First-principles data

* Ni₄FeCo₃ (Cm): DFT-r2SCAN calculated energy gap 0.00 eV
* Tl₂LaAcTe₃Se (C2/m): DFT-PBEsol calculated energy gap 1.04 eV
* silver dicyanamide (Pnma), -2.4% biaxial strain parallel to (100): DFT-HSE06 calculated energy gap 4.71 eV
* Ir7Ni (Fm-3m), +1.5% uniaxial strain along [110]: DFT-r2SCAN calculated energy gap 0.00 eV
* ZnPo (P63mc): r2SCAN0 calculated energy gap 1.46 eV
* VTl₂I₅Br (I4mm): DFT-PBEsol calculated energy gap 0.00 eV
* bismuth sodium titanate (R3), +1.2% biaxial strain parallel to (0001): DFT-r2SCAN calculated energy gap 3.06 eV [experiment: unstrained Na0.5Bi0.5TiO3 (alloy, R3c): optical gap = 3.03 eV (ceramic, direct-gap Tauc extrapolation, UV-visible Tauc plot)]
* Ga₂AlIn₂P₄As (Cm), uniaxial [100] strain of +2.4%: DFT-HSE06 calculated energy gap 1.78 eV
* GaIr₂W (P4/mmm): DFT-HSE06 calculated energy gap 0.00 eV
* Ga2TeS (P-3m1), P-3m1 order with 17% unlike pairs: GW (G₀W₀@r2SCAN) calculated energy gap 0.99 eV
* SnCuAgTe₃ (P2₁/m), uniaxial [100] strain of -1.6%: DFT-HSE06 calculated energy gap 0.00 eV
* Mo₂Hf₅ (I4/mmm): DFT-HSE06 calculated energy gap 0.00 eV
* Co₅Ti (Cm), +1.5% (010) biaxial strain, out-of-plane dimension fixed: DFT-r2SCAN (remark: doubtful) calculated energy gap 0.00 eV
* chalcopyrite zinc silicon phosphide (I4̄2d): DFT-PBEsol calculated energy gap 1.16 eV [experiment: band gap = 2.1 eV (chalcopyrite)]
* Li₃ClI₂ (Imm2): GW (G₀W₀@PBEsol) calculated energy gap 6.21 eV
* CuTi₃ (Pm3̄m): r2SCAN+rVV10 calculated energy gap 0.00 eV
* MnHf₄ (I4/m): r2SCAN+rVV10 calculated energy gap 0.00 eV
* TaNi2B4 (Immm), at 4.5 GPa: DFT-HSE06 calculated energy gap 0.00 eV
* AlAuGeSe₄ (I4̄): mBEEF calculated energy gap 1.20 eV
* cubic strontium ferrate(IV), ferromagnetic alignment: DFT-HSE06 calculated energy gap 0.00 eV [experiment: SrFeO3 (Pm-3m): band gap = 0.0 eV (film, ellipsometry)]
* CuIr₂Zr₃ (Cmmm), uniaxial [001] strain of -4.5%: MGGAC calculated energy gap 0.00 eV
* AlGa₃Se₃S (P3m1), -0.75% biaxial strain parallel to (0001): rev-vdW-DF2 calculated energy gap 1.08 eV
* BiAsTe (Pnma): DFT-HSE06 calculated energy gap 0.53 eV
* TaVPt8 (Cmmm): DFT-PBEsol calculated energy gap 0.00 eV